First-principles data

Crystal & Space group & Theory & Incompressibility [GPa] & expt. \\
\hline
tetragonal TiAuAl$_2$ & P4/mmm, tetragonal & hybrid DFT (HSE06) & 135 & - \\
orthorhombic Cu$_2$InGaSe$_2$S$_2$ & Fmm2, orthorhombic & DFT (PBEsol) & 74 & - \\
LaIr2Al2B & P4/mmm & MACE-MPA-0 (machine-learned potential) & 132 & - \\
hexagonal Ba$_2$Mg$_2$Bi$_2$O & P6$_3$/mmc, hexagonal & PET-OMat-S (machine-learned potential) & 34 & - \\
triclinic BeAl$_2$Te$_2$Se$_2$ & P1, triclinic & DFT (PBEsol) & 43 & - \\
hexagonal Y$_3$Al$_4$Ge$_2$ & P$\bar{6}$2m, hexagonal & SevenNet-l3i5 (machine-learned potential) & 76 & - \\
CsCl-type FeSi & - & DFT (PBEsol) & 261 & bulk modulus = 225 GPa (powder, experimental equation of state to 67 GPa) \\
tetragonal NbW$_3$ & P4/mmm, tetragonal & hybrid DFT (HSE06) & 290 & - \\